Simulation summary

According to r2SCAN meta-GGA, ε-NTa in P-62m (-1.6% (0001) biaxial strain) has a density of electronic states g(E) within roughly 0.2 eV on either side of the Fermi level of 0.083 states/eV per atom, a strain energy of 13.30 meV per atom and a ⟨σ_∥⟩ (tension positive) of -11.91 GPa.
According to HSE03, TiTaMoAl in F-43m (remark: doubtful: the average over energy may be far from the value at the Fermi level itself, and can even change the other way) has a density of electronic states g(E) within roughly 0.2 eV on either side of the Fermi level of 0.183 states/eV per atom.
At the r2SCAN meta-GGA level, monoclinic HgMgS3Zn in Cm shows an average volume per atom of 22.7 Å^3/atom.
At the r2SCAN meta-GGA level, tetragonal Co3Fe2Ni in P4mm shows a magnetic moment per atom of 1.93 Bohr magnetons per atom.
According to DFT-LDA, monoclinic AsNaS2 in Cc has an E_form of -0.68 eV/atom.
At the r2SCAN meta-GGA level, Y2ZrZn in P4mm shows an average volume per atom of 25.5 Å^3/atom.
According to OFR2, monoclinic SbTe5 in P2/m (+1% (001) biaxial strain) has an average volume per atom of 32.0 Å^3/atom.
According to DFT-LDA, monoclinic Al3GaO4 in C2 has an average ε_∞ of 4.446 and a static refractive index n(0) averaged over directions of 2.108.
According to rigid-ion Morse (force field), Sr2Zn3O5 in Immm has an average volume per atom of 12.8 Å^3/atom.
According to r2SCAN meta-GGA, Mg3Be3Se4Te2 in P3m1 (on the lattice of Cd3Be3Se4Te2) has a mean distance to the closest neighbouring atom of 2.424 Å and a mean Mg-site bond distance (CN = 4) of 2.624 Å.
According to r2SCAN meta-GGA, HgS in P63mc (remark: without LO-TO splitting) has an ω_max(Γ) of 283 cm⁻¹. As measured, HgS (cinnabar, P3121) has a highest zone-centre phonon of 347.6 cm⁻¹ (powder, Raman spectroscopy).
According to rev-vdW-DF2, orthorhombic Cu2GeSe3 in Imm2 has a calculated bandgap energy of 0.00 eV. In experiments on it, the band gap is 0.78 eV (direct).
According to HSE06 hybrid DFT, hexagonal GaP (+1.5% (11-20) biaxial strain) has a calculated smallest valence-to-conduction band gap at the same k-point of 2.156 eV. Experiment gives GaP (P63mc) a band gap of 2.19 eV (nanostructure, film, 10 K, photoluminescence excitation).
At the HSE06 hybrid DFT level, orthorhombic Pd2Ta in Cmcm (+1.6% (001) biaxial strain) (remark: doubtful) shows a calculated bandgap energy of 0.00 eV.
At the PET-MAD-S 1.6 (machine-learned potential) level, orthorhombic CoMo2Rh in Pmmm (remark: without LO-TO splitting) shows an ω_max(Γ) of 242 cm⁻¹.
According to MACE-MPA-0 (machine-learned potential), monoclinic Br3Cd3Sb in Pm has an average volume per atom of 39.4 Å^3/atom.